Simulation summary

Zn4HgSeTe4 [P1], +2.4% biaxial strain in the (001) plane by DFT-r2SCAN → mean electron mass 0.08 m_e
Y3ScO6 [R-3, no. 148], (10-10)-plane biaxial strain: +2.25% by DFT-PBEsol → mean electron mass 0.54 m_e
Sr2Pb2Mg2P2BiSb [Cm, no. 8], in the unit cell of Sr2Ca2Mg2P2BiSb by BLYP (remark: doubtful) → mean electron mass 0.43 m_e
Y4Al5Zn [Amm2, no. 38], ε_[100] = +1%, uniaxial by DFT-HSE06 → calculated band gap 0.00 eV
CuGaTi2O6 [R3, no. 146] by MACE-MPA-0 (machine-learned potential) (remark: without LO-TO splitting) → top optical phonon 647 cm-1
PtPdV6Si4 [Pm, no. 6], ε_[010] = -3%, uniaxial by optB88-vdW → density of states within about 0.4 eV of the Fermi level 0.787 states/eV per atom
C10H6Br6N2O2 [P-1] by rVV10 → density 2.822 g/cm³, mean distance to the nearest neighbour 1.367 Å, lattice constant a 5.942 Å, lattice constant b 5.998 Å, lattice constant c 11.18 Å, mean distance from the Br site to its first shell of neighbours 1.979 Å
MoW5Ir4Ni2 [Cm, no. 8] by DFT-r2SCAN → volume 14.4 Å³/atom
Cr3Au5 [Cmmm, no. 65], under 6 GPa pressure by DFT-PBEsol (remark: not the ground state) → volume 15.7 Å³/atom
Y4SnTe4 [C2/m, no. 12], (100)-plane biaxial strain: +1.5% by AM05 → calculated band gap 0.00 eV
Cu4PbGeS4Se2 [Cm, no. 8] by BEEF-vdW (remark: doubtful: it includes the strain energy of another functional's geometry) → energy of formation -0.27 eV/atom
PtAl2 [I4/mmm, no. 139] by DFT-HSE06 (remark: doubtful: it includes the strain energy of another functional's geometry) → energy of formation -0.85 eV/atom; vs experiment: PtAl2 (Fm-3m): formation enthalpy = -252 kJ/mol (quoted from the de Boer and Pretorius compilations)